DFT results

Crystal & Space group & System & Functional & Result & measured \\
\hline
Th₂AsN₂ & P-3m1 & - & r2SCAN+rVV10, from the optical spectrum & intraband plasma energy ħω_p 2.31 eV & - \\
LiGaS2 & I-42d & - & GGA-PBEsol & mean atomic volume 19.7 Å^3/atom & LiGaS2 (Pna21): volume = 20.01 Å³/atom (diffraction) \\
PbZn(BO₃)I & P3 & - & at 0 K, r2SCAN & maximum clamped Pockels coefficient r^S 10.48 pm/V; n³r^S in the optimum orientation 70.9 pm/V; highest ratio of constant-strain n³r to relative permittivity along the field 9.17 pm/V & - \\
BaAg₂Se₂ & Pnma & - & r2SCAN+rVV10 & conduction-band density of states effective mass 0.20 m_0; effective electron mass m_n* in the direction of lowest mass 0.15 m_0; m*_e along the heaviest axis 0.28 m_0; CB to CB+1 separation ΔE at the CBM k-point 1.16 eV; hole density-of-states effective mass 0.83 m_0; hole effective mass in the lightest direction 0.24 m_0 & - \\
La₅ScAl₂ & Amm2 & - & GGA-PBEsol & net magnetization 0.00 μB/atom & - \\
CeThN2Te & P3m1 & - & r²SCAN & mean atomic volume 21.2 Å^3/atom & - \\
fluorite-type PtSn2 & Fm-3m & - & r²SCAN & mean atomic volume 22.7 Å^3/atom & volume = 22.19 Å³/atom (diffraction) \\
Rb₂Bi₂S₃F₂ & C2/m & - & DD-r2SCANH with spin-orbit coupling & E_g^dir − E_g (DD-r2SCANH) 0.05 eV & - \\
CaMgCd & Imma & - & GGA-PBEsol & net magnetization 0.00 μB/atom & - \\
chalcopyrite CdGeAs₂ & I-42d & - & r²SCAN & net magnetization 0.00 μB/atom & - \\
ordered Ta₀.₅Nb₀.₅B₂ & Cmcm & - & r²SCAN & net magnetization 0.00 μB/atom & - \\
Ge2Se3Cl2 & Cm & - & r²SCAN & mean atomic volume 29.8 Å^3/atom & - \\
BaSrNBr & R-3m & - & HSE06 & calculated band-gap energy 2.38 eV & - \\
ScSiO₂(PO₄) & P1 & - & r²SCAN & formation enthalpy -2.96 eV atom⁻¹ & - \\
Na₂Ca₂Ta₃O₁₀ & I4/mmm & - & r2SCAN+rVV10 & smallest principal plasma frequency ħω_p 0.03 eV; solar absorptance α_s (flat surface) 72 %; quasi-static Q_LSPR (−ε_1/ε_2) at 633 nm 0.00; reflectance (633 nm) 5 %; light transmittance τ_v of a layer of thickness 10 nm under daylight illumination 96 %; reflectance difference between polarizations at 633 nm 12 points & - \\
SrZn₅ & P6/mmm & - & r²SCAN & mean atomic volume 18.2 Å^3/atom & SrZn5 (Pnma): volume = 19.59 Å³/atom (diffraction) \\
PdBe₃ & Pm-3n & - & r²SCAN & net magnetization 0.00 μB/atom & - \\
BaZrO3 & Imma & - & r2SCAN+rVV10 & mean atomic volume 14.7 Å^3/atom & BaZrO3 (Pm-3m): volume = 14.73 Å³/atom (diffraction) \\
Cs₂Cu₂TiTe₄ & C222 & temperature: 300 & r2SCAN+rVV10 & fractional four-phonon contribution to the inverse lifetime of heat-carrying phonons at 300 K from Boltzmann transport theory at the r2SCAN level 13 %; thermal-conductivity-weighted median phonon mean free path at 300 K from r2SCAN BTE calculations 20.7 nm & - \\
Ag₂PtBr₆ & P-31m & - & r2SCAN+rVV10 & conduction-band density of states effective mass 3.38 m_0; effective electron mass m_n* in the direction of lowest mass 0.52 m_0; m*_e along the heaviest axis 1.41 m_0; CB to CB+1 separation ΔE at the CBM k-point 0.20 eV; hole density-of-states effective mass 1.27 m_0; hole effective mass in the lightest direction 0.73 m_0 & - \\
KSbO2 & C2/c & - & r2SCAN+rVV10 & net magnetization 0.00 μB/atom & - \\
ordered MoBTe₀.₅Se₂.₅ & P3m1 & - & r²SCAN & electronic part of the relative permittivity at the r²SCAN level 11.22 & - \\
g-C₃N₄ & P-6m2 & start: r²SCAN & G0W0@r2SCAN & minimum direct gap from r²SCAN-based G₀W₀ 3.56 eV; smallest vertical gap minus band gap by single-shot GW on r2SCAN orbitals 0.00 eV & - \\
Li₂Pt₂ZnGe₂ & Pmm2 & wavelength: 633, thickness: 10 & PBEsol, from the optical spectrum & intraband plasma energy ħω_p 6.78 eV & - \\